Calculated properties

- Ag2PdO2 (space group Immm): DFT (r2SCAN) (remark: may be too low, without LO-TO splitting) highest phonon frequency ω_max 524 1/cm
- Ba2NdMoO6 (space group P-1): r2SCAN+U highest phonon frequency ω_max 779 1/cm, ⟨ωph⟩ 268 1/cm, Debye temperature θD from the average phonon frequency 514 K, largest gap in the vibrational density of states (VDOS) 64 1/cm, ZPE 49.8 meV per atom, constant-volume specific heat (Cv, 298 K) 0.344 kJ/(kg K)
- Ca2CuZn2As3 (space group P63/mmc): DFT (r2SCAN) highest phonon frequency ω_max 252 1/cm, ⟨ωph⟩ 152 1/cm, Debye temperature θD from the average phonon frequency 292 K, largest gap in the vibrational density of states (VDOS) 0 1/cm, ZPE 28.3 meV per atom, constant-volume specific heat (Cv, 298 K) 0.380 kJ/(kg K)
- KCrS2 (space group R-3m): DFT (r2SCAN) highest phonon frequency ω_max 352 1/cm, highest LO phonon frequency at Γ 350 1/cm, ⟨ωph⟩ 214 1/cm, Debye temperature θD from the average phonon frequency 411 K, largest gap in the vibrational density of states (VDOS) 0 1/cm, ZPE 39.8 meV per atom
- Mg2B25 (space group P-4n2): DFT (r2SCAN) (remark: may be too low, without LO-TO splitting) highest phonon frequency ω_max 1123 1/cm
- half-Heusler titanium cobalt antimonide (space group F-43m): DFT (r2SCAN) highest phonon frequency ω_max 329 1/cm, highest LO phonon frequency at Γ 329 1/cm, ⟨ωph⟩ 211 1/cm, Debye temperature θD from the average phonon frequency 404 K, largest gap in the vibrational density of states (VDOS) 22 1/cm, ZPE 39.2 meV per atom; vs lab value: Debye temperature 417 K (half-Heusler, from elastic constants, sound velocity measurement)
- LiLaS2 (space group P2_1/c): DFT (r2SCAN) highest phonon frequency ω_max 477 1/cm, highest LO phonon frequency at Γ 477 1/cm, ⟨ωph⟩ 213 1/cm, Debye temperature θD from the average phonon frequency 408 K, largest gap in the vibrational density of states (VDOS) 59 1/cm, ZPE 39.6 meV per atom
- MnSn2S3 (space group Pnma): r2SCAN+rVV10 highest phonon frequency ω_max 326 1/cm, highest LO phonon frequency at Γ 319 1/cm